According to AM05, monoclinic GaIn5P2Sb4 (Cm, monoclinic) has a computed E_gap of 0.0 eV.
According to r²SCAN+SOC, NpH2 (Fm-3m) (remark: not the ground state) has a computed E_gap of 0.0 eV.
According to PBEsol, the (311) surface of cubic neptunia (Fm-3m, cubic) (8.0 Å film) (remark: doubtful) has a computed E_gap of 0.0 eV. Measurements on NpO2 (Fm-3m) find a band gap of 2.85 eV (film, 295 K, optical absorption).
According to PBEsol, the (10-10) surface of hexagonal Au5Y3 (P-62m, hexagonal) (6.3 Å film) has a computed E_gap of 0.0 eV.
At the r2SCAN level, the (010) surface of orthorhombic copper germanium sulphide (Fdd2, orthorhombic) (11.2 Å film) shows a computed E_gap of 0.8 eV. In experiments on bulk Cu2GeS3 (Cc), the band gap is 1.59 eV (exciton photoluminescence).
At the r2SCAN level, the (10-11) surface of rhombohedral Mo2Nb2V3 (R-3m, rhombohedral) (7.5 Å film) shows a computed E_gap of 0.0 eV.
According to HSE06, tetragonal Al4CoGe2Sc2 (I4/mmm, tetragonal) has a computed E_gap of 0.0 eV.
According to r²SCAN+D3(BJ), V5Sn (Cmmm) has a computed E_gap of 0.0 eV.
At the HSE06 level, the (110) surface of tetragonal MgPt2Ta (P4/mmm, tetragonal) (8.1 Å film) shows a computed E_gap of 0.0 eV.
According to PBEsol+DMFT, the (101) surface of tetragonal CCo4Fe2Ge2 (I4/mmm, tetragonal) (8.3 Å film) has a computed E_gap of 0.0 eV.
According to r2SCAN, a (11-20) film of LaY4Al2 (about 8 Å thick (on the ordered crystal's own axes), with In for the outermost Al) has a computed E_gap of 0.0 eV.
At the HISS level, cubic CoH6LaSr (F-43m, cubic) (remark: doubtful) shows a computed E_gap of 0.6 eV.
At the PBEsol level, the (10-11) surface of hexagonal Ag2Pd3Y3 (P6_3/mcm, hexagonal) (4.4 Å film) shows a computed E_gap of 0.0 eV.
At the HSEsol level, SrMg3SnN4 (Cm) shows a computed E_gap of 2.0 eV.
At the HSE06 level, Fe3S4 (C2/m) shows a computed E_gap of 0.0 eV.
At the LDA level, Au4Ag3In2 (C2/m) shows a computed E_gap of 0.0 eV.